Computed values

compound; space group; system; theory; remark; result; experimental value
SnSSe; No. 186; on the lattice of MoSSe; DFT-PBEsol; doubtful; near-Fermi-level density of states (DOS, window half-width ≈ 0.2 eV) 0.531 states/eV per atom; -
ordered Sb₀.₅P₁.₅Ga₀.₅Al₀.₅; No. 44; -; DFT-PBE; -; mean atomic volume 24.0 A^3/atom; -
SmMn₂BSi; No. 63; -; DFT-PBE; -; mean atomic volume 14.7 A^3/atom; -
In₃As₂Sb; No. 119; -; TPSS; -; mean atomic volume 31.4 A^3/atom; -
Ga2AlPAs2; Imm2; -; DFT (LDA); without LO-TO splitting; ω_max(Γ) 426 cm⁻¹; -
CsPt₂Se₃; No. 166; on the lattice of CsPt2S3; LAK; doubtful; hole effective mass mh* harmonically averaged over directions 1.201 m₀; -
MnCoC₂O₆; No. 148; -; DFT-PBEsol; -; "polycrystalline shear modulus in the Voigt-Reuss-Hill approximation 48.41 GPa; E_Hill 127.4 GPa; elastic constant C11 222.2 GPa; elastic constant C12 107.0 GPa; elastic constant C13 73.59 GPa; elastic constant C33 134.6 GPa"; -
Bi₃Se₄; No. 166; +1.6% uniaxial strain along [1-100]; PBE+D3(BJ); -; mean atomic volume 28.2 A^3/atom; unstrained Bi3Se4 (R-3m): volume 29.67 Å³/atom (diffraction)